Crystal; Space group; System; Functional; Remark; Result; experimental value
ZrSnP2I2; Pm; -; PBE+D3(BJ); -; "mass density 5.286 g cm⁻³; mean NN distance 2.699 Å; unit cell dimension a 6.041 Å; lattice constant b 3.888 Å; lattice parameter c 7.032 Å; angle between the a and c axes of the conventional cell 90.91 degrees"; -
MgGeI4; -; two-dimensional (2D) nanosheet; GGA-PBEsol; -; VBM depth below vacuum 5.8 eV; -
TaNb2Ru9; P-3m1; -1.6% equibiaxial strain in (10-10); PET-OMat-S (machine-learned potential); -; "E_strained − E_unstrained 11.16 meV per atom; average in-plane stress (σxx + σyy)/2 (tensile > 0) -7.851 GPa"; -
Al3InP4; P-43m; fixed Al3InAs4 cell; GGA-PBE; -; ε(0) 13; -
VPtNi; Pmmm; -; LDA; doubtful: it includes the strain energy of another functional's geometry; formation energy -0.4 eV atom⁻¹; -
Ru2PtNi2Si10; R3m; -; PET-OMat-S (machine-learned potential); -; formation energy -0.4 eV atom⁻¹; -
RbAlHf2S5O; Amm2; -; SevenNet-l3i5 (machine-learned potential); -; volume per atom 23 Å3/atom; -
Ta2O5; Cmmm; +1.2% biaxial strain in the (010) plane; GGA-PBEsol; -; "maximum first-shell bond length around oxygen 2.179 Å; (010) out-of-plane strain -0.722 %"; -
MnCoIn2; Fm-3m; under an applied pressure of 3 GPa; LDA; doubtful; "mean density of states in a window of roughly ±0.2 eV centred on EF 0.835 states/eV per atom; spin polarization around the Fermi energy -44.93 %"; -
RuPtCu2Al8; C222; -2.25% equibiaxial strain in (001); r²SCAN; -; "maximum first-shell bond length around aluminum 3.339 Å; (001) out-of-plane strain 2.087 %"; -
Ga2PF; R3m; -; rev-vdW-DF2; -; CBM effective mass 0.08 m_e; -
Pd4SiGe3; Pm; -; PET-OMat-S (machine-learned potential); without LO-TO splitting; highest optical phonon frequency at Γ 321 cm⁻¹; -
MnCoPt3Ni3; P-4m2; -0.75% equibiaxial strain in (001); r²SCAN; -; "mean density of states in a window of roughly ±0.2 eV centred on EF 1.175 states/eV per atom; spin polarization around the Fermi energy 14.91 %; max. atomic spin moment ms 3.596 μ_B"; -
HfTiV2O8; Cmm2; uniaxial [100] strain of +2.4%; GGA-PBE; -; "maximum first-shell bond length around vanadium 2.048 Å; average strain perpendicular to the loading direction -0.760 %"; -
KLiNb2O6; R3m; (0001)-plane biaxial strain: +1.6%, cell clamped out of plane; GGA-PBEsol; -; CBM effective mass 1.76 m_e; -
montroydite (HgO); Pnma; +0.75% shear strain between [001] and [100]; r²SCAN+D3(BJ); doubtful; CBM effective mass 1.06 m_e; -
KMoS2; P-1; uniaxial [100] strain of -1%; GGA-PBEsol; -; "maximum first-shell bond length around sulfur 2.604 Å; average strain perpendicular to the loading direction 0.234 %"; -
AgNiTiO4; Imma; -; PBE+U; -; formation energy -1.9 eV atom⁻¹; -
Ga3Al4PAs6; Cm; +1% equibiaxial strain in (100); GGA-PBE; -; calculated Eg (direct) 1.010 eV; -
K2NbBiO6; Fm-3m; -; MACE-MPA-0 (machine-learned potential); -; "shear modulus (VRH average) 84.77 GPa; modulus of elasticity (Hill average) 206.5 GPa; ν (Hill average) 0.218; longitudinal sound speed in the polycrystalline material 6.545 km/s; polycrystalline shear wave velocity 3.929 km/s; θD from the mean sound velocity 531.9 K"; -
SrCaTi2O6; I-42m; -4.5% equibiaxial strain in (001); HSE; -; calculated energy gap 3.9 eV; -
Br2Cl3F3; Cm; -3.6% uniaxial strain along [010]; PBE+D3(BJ); -; "E_strained − E_unstrained 2.100 meV per atom; uniaxial stress σ (positive in tension) -0.584 GPa"; -
HfTiO4; I-4m2; -; LDA; -; calculated energy gap 2.2 eV; HfTiO4 (orthorhombic, Pbcn): optical gap 3.42 eV (film, annealed, indirect allowed transition, XPS Hf:Ti 0.38:0.62, optical absorption)
cubic PbZrO3; -; under an applied pressure of 6 GPa; PET-OMat-S (machine-learned potential); -; volume per atom 14 Å3/atom; PbZrO3 (Pbam) at ambient pressure: volume 14.27 Å³/atom (100 K, diffraction)